Simulation summary

1. AlCd2AgO4 (I-42m, No. 121): HISS HISS-predicted energy gap 2.19 eV, calculated HISS minimum direct gap minus fundamental gap 0.44 eV
2. thallium bismuth diselenide (TlBiSe2) (R-3m, No. 166): HISS HISS-predicted energy gap 0.62 eV, calculated HISS minimum direct gap minus fundamental gap 0.00 eV
3. ZnIn2Se4 (I-4): HISS HISS-predicted energy gap 2.29 eV, calculated HISS minimum direct gap minus fundamental gap 0.00 eV; vs experiment: band gap 1.82 eV
4. ordered Sr1.25Ca0.75Si (Pm, No. 6): HISS HISS-predicted energy gap 0.96 eV, calculated HISS minimum direct gap minus fundamental gap 0.00 eV
5. CuGaSeS (I212121): HISS HISS-predicted energy gap 2.27 eV, calculated HISS minimum direct gap minus fundamental gap 0.00 eV; vs experiment: CuGaSeS (I-42d): optical gap 1.92 eV (temperature not clearly stated, probably 77 K, absorption)
6. ordered Cd0.2Zn0.8O (Cc, No. 9): HISS HISS-predicted energy gap 2.98 eV, calculated HISS minimum direct gap minus fundamental gap 0.00 eV
7. In4SiS4 (Pa-3, No. 205): HISS HISS-predicted energy gap 2.78 eV, calculated HISS minimum direct gap minus fundamental gap 0.00 eV